First-principles data

TaWS2Se2 (space group P3m1), neutral Se vacancy (next to 3 W), 24-atom cell, from the pure elements by PBE+D3(BJ) => formation energy 3.39 eV
HfZrO4 (space group I-4m2, tetragonal) by GGA-PBEsol => computed widest gap near the Fermi level 4.035 eV, computed gap between filled and empty levels 4.035 eV
SnMgSSe (space group R3m, rhombohedral) by LDA => lattice constant a 3.924 Å, lattice constant c 19.50 Å
KCsF2(1 1 0) (space group P4/mmm, tetragonal), 11.7 Å thick by RPBE => electron affinity 0.82 eV
Cu3SSe2 (space group Cmcm) by GGA-PBEsol => density of states within about 0.4 eV of the Fermi level 0.366 states/eV per atom
lead(II) sulfide (PbS) (space group P63mc, hexagonal), (10-10) slab, 10.7 Å thick by r²SCAN => ionization energy 5.12 eV; vs lab value: PbS (Fm-3m): ionisation energy 5 eV (photoemission threshold)
AlKTe2 (space group I4/mcm, tetragonal), Si-on-Al substitution, -2% biaxial strain in the (001) plane, 1/8 doping by r²SCAN (remark: doubtful: it includes the strain energy of another functional's geometry) => substitution energy 2.31 eV
Ga2In2SSe3 (space group P3m1, trigonal), Cd-on-Ga substitution (next to 1 Ga and 3 Se), doped with 25% cadmium by PBE+D3(BJ) => lattice constant a 3.882 Å, lattice constant c 16.18 Å, mean distance from the doped site to its 4 nearest neighbours 2.614 Å, change in volume per atom 1.167 %
VMgSbO6 (space group Cm, monoclinic) by PET-OMAD-S (machine-learned potential) (remark: doubtful: the cell and its end members may not have kept one structure) => energy of mixing from MgV2O6 and MgSb2O6 in the C2/m structure 31.67 meV/atom
willemite-II silicon nitride, In-on-Si substitution, 1 out of 12 by r²SCAN => computed widest gap near the Fermi level 4.529 eV, computed gap between filled and empty levels 0.000 eV; vs lab value: undoped Si3N4 (amorphous): band gap 5.0 eV (298 K)
C16 FeZr2 by GGA-PBEsol => volume 18.0 Å³ per atom; vs lab value: volume 19.01 Å³/atom (diffraction)
NiCo3Si8 (space group Cmmm, orthorhombic), neutral antisite Ni on the Co sublattice (site 2 of 2), simulation box of 24 atoms by GGA-PBEsol => mean outward shift of the defect site's first shell of neighbours 0.025 Å, largest shift of a host atom 0.026 Å
Cr3V (space group Fm-3m, cubic) by BLYP => density of states within about 0.4 eV of the Fermi level 0.681 states/eV per atom
titanium orthosilicate (TiSiO4) (space group Cmmm, orthorhombic), neutral Si vacancy, simulation box of 24 atoms by LDA => mean outward shift of the defect site's first shell of neighbours 0.217 Å, largest shift of a host atom 0.420 Å
HgCdSSe(11-20) (space group R3m, rhombohedral), 6.4 Å thick by HSE => computed band gap 2.06 eV
rock-salt InP (space group Fm-3m), neutral In vacancy, 32-atom cell by GGA-PBEsol (remark: doubtful) => density of states within about 0.4 eV of the Fermi level 0.525 states/eV per atom
lead(II) fluoride (PbF2) (space group R-3m, rhombohedral), neutral Pb vacancy, in-plane strain: -3% biaxial, plane: (111), cell size: 24 atoms, μ_Pb at the Pb-rich limit by PET-OMat-S (machine-learned potential) => formation energy 5.23 eV
cubic cesium lead chloride (space group Pm-3m, cubic) by PET-OMAD-S+D3(BJ) (machine-learned potential) => volume 34.2 Å³ per atom; vs lab value: volume 35.22 Å³/atom (diffraction)
Sn2CuAu (space group P-6m2, hexagonal), neutral antisite Au on the Sn sublattice (next to 3 Au and 3 Cu), simulation box of 32 atoms by GGA-PBE => density of states within about 0.4 eV of the Fermi level 0.335 states/eV per atom
ZrHfS2Se2 (space group Cm, monoclinic) by r2SCAN+D3(BJ) => mean spacing of the layers 6.022 Å
WAl5 (space group P6322), (10-10) surface, 8.4 Å film by r²SCAN (remark: doubtful: it includes the strain energy of another functional's geometry) => surface energy 2.23 J/m²
Al5Ta3 (space group P4/mmm, tetragonal), neutral Al vacancy (next to 8 Al and 4 Ta), simulation box of 32 atoms by GGA-PBEsol => density of states within about 0.4 eV of the Fermi level 0.406 states/eV per atom
Mg4H2O5 (space group P-3m1, trigonal) by PBE+D3(BJ) => electron effective mass 0.39 electron masses
TiSiC2 (space group P3m1), neutral Ti-on-Si antisite (site 1 of 2), 32-atom cell by r²SCAN => mean outward shift of the defect site's first shell of neighbours 0.097 Å, largest shift of a host atom 0.107 Å